DFT results

Q: What does PBEsol give for Sc2Zn2AsSbO2 in P4mm?
A: The frequency of the lowest Γ-point optical mode (negative values denote imaginary frequencies) is 43.78 cm^-1.

Task: estimate the PBEsol result for TiCoPtAl in F222.
Answer: mean atomic volume 13.4 Å³ per atom

Q: What does LDA give for K2AgIrCl6 in P-3m1 (-0.5% uniaxial strain along [1-100])?
A: The mean atomic volume is 24.8 Å³ per atom.

Task: estimate the HSE06 result for CaMnSi$_2$O$_6$ in R-3 (uniaxial strain ε = -1% along [11-20]) (remark: without LO-TO splitting).
Answer: highest optical phonon frequency at Γ 1100 cm^-1

Q: What does r2SCAN+D3(BJ) give for TaN$_2$F$_4$ in P-1 (lattice fixed to that of VN$_2$F$_4$)?
A: The frequency of the lowest Γ-point optical mode (negative values denote imaginary frequencies) is 35.64 cm^-1.

Q: What does BLYP give for wolframite-type scandium niobate (uniaxial strain ε = +2% along [001])?
A: The mean atomic volume is 12.3 Å³ per atom.

Task: estimate the PBEsol result for CdHgZn$_2$TeSe$_3$ in Cm.
Answer: K$_0$ 54 GPa

Task: estimate the PBEsol result for TlAlPAs in Cc.
Answer: E$_f$ -0.15 eV/atom

Q: What does DD-r2SCANH give for Bi$_2$OTe$_2$ in C2/m?
A: The calculated lowest direct bandgap is 0.856 eV.

Q: What does WC give for SrAuP in P-6m2?
A: The DOS within ~0.2 eV of E$_F$ is 0.197 states/eV per atom.

Task: estimate the r2SCAN result for Ba$_2$Sr$_2$AsSbBr$_2$ in P2/m.
Answer: mean atomic volume 38.5 Å³ per atom

Q: What does r2SCAN give for Na$_2$ThP$_2$ in P-3m1 (under uniaxial strain of +4.5% in the [0001] direction, other dimensions fixed)?
A: The mean nearest-neighbour distance is 2.875 Å, the shortest P nearest-neighbour distance is 2.852 Å and the longest P bond length in the first coordination shell is 3.304 Å.

Q: What does r2SCAN give for CsKSe$_6$At$_2$ in R3?
A: The hole effective mass (harmonic mean over directions) is 4.116 m₀.

Q: What does HSE06 give for K$_2$ZnSe$_2$ in Immm?
A: The highest Γ-point phonon frequency of the simulation cell is 195.7 cm^-1.

Task: estimate the r2SCAN result for VCuAl2 in P4/mmm.
Answer: calculated band-gap energy 0.00 eV

Task: estimate the r2SCAN result for RbSrCO3F in P-6m2.
Answer: mean atomic volume 16.6 Å³ per atom
In experiments on it, the volume is 16.65 Å³/atom (293 K, diffraction).